Calculated properties

Compound & Symmetry & Case & Functional & Remark & Result & experimental value \\
\hline
ScNiZn$_4$ & P$\bar{6}$m2 & on the lattice of YNiZn4 & OFR2 & - & mean density of states in a window of roughly ±0.2 eV centred on E$_F$ 0.566 states/eV per atom & - \\
GaAlO3 & R3m & - & rev-vdW-DF2 & - & cell length a 3.029 Å; length of lattice vector c 19.52 Å; ρ 4.649 g/cc; average nearest-neighbor distance 1.861 Å; shortest Al–neighbor distance in the first coordination shell 1.894 Å; longest Al–neighbour distance in the first coordination sphere 2.095 Å & - \\
WMoRhAg & Pmmm & - & PBEsol+DMFT & - & highest long-lived on-site d-electron moment in the paramagnetic (PM) phase 0.197 μ_B; maximum short-time (τ = 0) d-shell moment 1.769 μ_B; mass enhancement m*/m 1.127 & - \\
V$_3$Cu & Cmmm & at 10 GPa & HSEsol & without LO-TO splitting & top zone-centre optical mode 290 cm-1 & - \\
SrCaNCl & P$\bar{6}$m2 & - & PBEsol & - & B$_0$ 58 GPa & - \\
IrRh$_5$Co$_4$ & Cmmm & - & r2SCAN & not the ground state; doubtful & transverse elastic wave velocity in the polycrystal 2.899 km s⁻¹; Debye temperature (elastic) 410.0 K & - \\
ordered Ga$_{0.625}$In$_{0.375}$N & P3m1 & - & EV93 & - & calculated direct band gap 0.647 eV & - \\
Pb$_5$CdSe$_6$ & C2/m & - & optPBE-vdW & - & atomic volume 29 Å^3/atom & - \\
TaNbW$_2$C$_3$ & R3m & - & PET-MAD-S 1.6 (machine-learned potential) & - & atomic volume 12 Å^3/atom & - \\
VOsSb & F$\bar{4}$3m & - & PET-OMat-S (machine-learned potential) & without LO-TO splitting & top zone-centre optical mode 196 cm-1 & - \\
Hf$_2$ZrSe$_5$S & Cm & - & PBEsol & - & isotropic aggregate V$_P$ 3.673 km s⁻¹; transverse elastic wave velocity in the polycrystal 2.206 km s⁻¹; Debye temperature (elastic) 251.7 K & - \\
Hg$_2$Cd$_3$S$_4$Se & R3m & +1% biaxial strain in the (0001) plane & PET-OMat-S (machine-learned potential) & - & atomic volume 28 Å^3/atom & - \\
NiAuSn$_2$ & P$\bar{3}$m1 & - & r2SCAN & - & atomic volume 20 Å^3/atom & - \\
rhombohedral perovskite potassium metaniobate & - & +2% biaxial strain in the (0001) plane & LAK & - & atomic volume 14 Å^3/atom & unstrained KNbO3 (P4mm): volume 12.98 Å³/atom (diffraction) \\
Ga$_3$SiCN$_3$ & Pm & - & mBEEF & - & ΔE$_f$ -0.6 eV per atom & - \\
CBrN & Pmmn & - & LDA & doubtful: it relaxed to a cell whose proportions differ from the given one's by over 8% & atomic volume 18 Å^3/atom & - \\
Sr$_3$PdAl$_3$Ge$_2$ & P$\bar{6}$2m & on the lattice of Ca3PdAl3Ge2 & r2SCAN & - & phonon-induced electrical resistivity parallel to the basal plane at 300 K 34.78 μΩ cm; ρ$_{ph}$(300 K) along c 106.5 μΩ cm; λ$_e$-ph 0.344; average distance an electron travels between collisions at 300 K 7.646 nm & - \\
Ti$_6$Ga$_2$BC & C2/m & - & HSE06 & - & mean density of states in a window of roughly ±0.4 eV centred on E$_F$ 0.446 states/eV per atom; G$_{Hill}$ 114.2 GPa; aggregate Young's modulus Y (VRH) 274.1 GPa; Γ-point frequency of the computational cell's topmost phonon branch 657.5 cm-1; excess enthalpy over a mechanical mixture of Cmcm Ti$_3$GaC and Cmcm Ti$_3$GaB -0.760 meV/atom; Poisson's ratio (Voigt–Reuss–Hill average) 0.200 & - \\
Pt3Al & Pm-3m & - & PBEsol & without LO-TO splitting & top zone-centre optical mode 222 cm-1 & - \\
PtPbSbO$_6$ & P312 & - & HSE06 & - & lowest optical-branch frequency at the BZ center (negative for an imaginary mode) 98.38 cm-1 & - \\
BaAu$_2$SiSe$_4$ & I222 & - & PBEsol & - & atomic volume 26 Å^3/atom & - \\
NiPdAg2O4 & P2/m & - & PBEsol & without LO-TO splitting & top zone-centre optical mode 633 cm-1 & - \\
Sc$_3$AsS$_2$Se$_4$ & Cm & - & HSE06+D3(BJ) & without LO-TO splitting & top zone-centre optical mode 343 cm-1 & - \\
ordered Ti$_{0.5}$Zr$_{0.5}$Ni & Amm2 & on the lattice of ScZrNi2 & PBEsol & - & mean density of states in a window of roughly ±0.2 eV centred on E$_F$ 0.977 states/eV per atom; average v$_F$ 2.454 10⁵ m/s; unscreened plasma energy averaged over polarisation directions 3.610 eV; ρ × λ (directional average) 10.93 10⁻¹⁶ Ω m² & - \\
Ag$_2$HgCl$_2$Br$_2$ & C2 & - & SCAN & doubtful: it includes the strain energy of another functional's geometry & ΔE$_f$ -0.6 eV per atom & - \\
Sr$_2$HgAs$_2$ & Cmc2$_1$ & - & PBEsol & - & ΔE$_f$ -0.9 eV per atom & - \\
Sc$_3$Pb & P6$_3$/mmc & - & HSE06 & - & ΔE$_f$ -0.3 eV per atom & - \\
IrCu & P4/nmm & - & r2SCAN & - & electrical resistivity at 300 K 15 μΩ cm & - \\
Ba$_2$InO$_4$ & I4/mmm & - & vdW-DF2 & - & mean density of states in a window of roughly ±0.2 eV centred on E$_F$ 1.576 states/eV per atom & - \\
Ag$_4$SnSb & P4/mmm & - & PET-OMat-S (machine-learned potential) & - & lowest optical-branch frequency at the BZ center (negative for an imaginary mode) 44.51 cm-1 & - \\
HgSn$_2$ZnTe$_4$ & C2/m & - & PET-MAD-S 1.6 (machine-learned potential) & - & ΔE$_f$ -0.2 eV per atom & - \\
AgZnSH & R-3m & - & MS0 & - & directional harmonic mean hole mass ⟨1/m$_h$*⟩⁻¹ 0.558 m_e & - \\